compound & space group & case & lab value & method & remark & result \\
\hline
InAlMo2O8 & P-3m1 & - & - & HSE06+BSE & - & binding energy E$_{b}$ of the lowest-energy direct exciton 1.203 eV; E$_{opt}$ (first bright exciton) 3.124 eV; index of refraction at 589 nm (excitons included) 2.154 \\
Ta2VC & P63/mmc & on the lattice of Ta2AlC & - & HSE06 & - & magnetic moment 0.59 μ_B/atom \\
Cd$_{6}$S$_{5}$Se & #21 & - & - & PBEsol & - & E$_{f}$ -0.63 eV per atom \\
Fr$_{6}$Se$_{2}$IBr & #187 & ε$_{biax}$ = +2% in the (0001) plane, all other strains zero & - & r2SCAN & - & lowest zone-center optical phonon frequency (negative if imaginary) -31.06 1/cm; ⟨ε$_{∞}$⟩ 3.078; n$_{avg}$ (long-wavelength limit, mean over directions) 1.754 \\
Nb2PbC & P63/mmc & - & - & r2SCAN+rVV10 & - & density of states within about 0.2 eV of the Fermi energy 0.413 states/eV per atom \\
Sc4N3 & I4/mmm & - & - & SevenNet-0 (machine-learned potential) & - & lowest zone-center optical phonon frequency (negative if imaginary) 184.3 1/cm \\
ordered Ga$_{0.25}$Al$_{0.75}$N & #38 & (001) in-plane biaxial strain of -1.5% & Ga0.25Al0.75N (alloy, P63mc): band gap 5.2 eV (film, doped, 295 K, photoluminescence) & HSE06 & - & calculated minimum direct energy gap 4.561 eV \\
scheelite-type strontium molybdate & - & (001) in-plane biaxial strain of -0.75% & - & PBEsol & - & energy relative to the unstrained structure 0.727 meV per atom; half-trace of the in-plane stress tensor (compression negative) -1.096 GPa \\
C3BrN & P21/m & - & - & rVV10 & doubtful: it relaxed to a cell whose proportions differ from the given one's by over 8% & hole eff. mass (directional harmonic avg.) 1.374 m0; arithmetic mean of the Voigt and Reuss shear moduli 7.30 GPa; polycrystalline Young's modulus (Hill) 18.98 GPa; Poisson's ratio (Voigt–Reuss–Hill average) 0.299 \\
intermetallic Pt$_{3}$Cd & #65 & - & - & PBEsol & - & E$_{f}$ -0.20 eV per atom \\
intermetallic Fe$_{5}$Al$_{2}$ & #166 & - & - & EAM (force field) & - & average volume per atom 12.6 A^3/atom \\
Pt$_{4}$AlGa$_{3}$Ge$_{4}$ (platinum aluminum gallium germanide) & #215 & uniaxially strained by +2% along [001] & - & HSE06 & - & density of states within about 0.4 eV of the Fermi energy 0.252 states/eV per atom; energy relative to the unstrained structure 1.153 meV per atom; stress along the uniaxial loading direction (positive for tension) 1.058 GPa \\
zinc oxide (ZnO) & #216 & [001] axis strained by +2.4%, remaining dimensions unchanged & ZnO (P63mc): highest zone-centre phonon 552 cm⁻¹ (the silent B1 mode, at 10 K, by inelastic neutron scattering, on a single crystal) & PET-OMAD-S (machine-learned potential) & without LO-TO splitting & top zone-centre optical mode 368 1/cm \\
Bi$_{2}$O$_{2}$BrI & #99 & - & Bi2O2BrI (alloy, P4/nmm): band gap 1.86 eV (optical absorption edge) & MS1 & - & calculated bandgap 1.78 eV \\
NaCl$_{2}$F & #123 & - & - & PBEsol & - & hole eff. mass (directional harmonic avg.) 1.625 m0 \\
Cs2SrPb2Se4 & C2/m & - & - & HSE06 & - & bulk modulus 17 GPa \\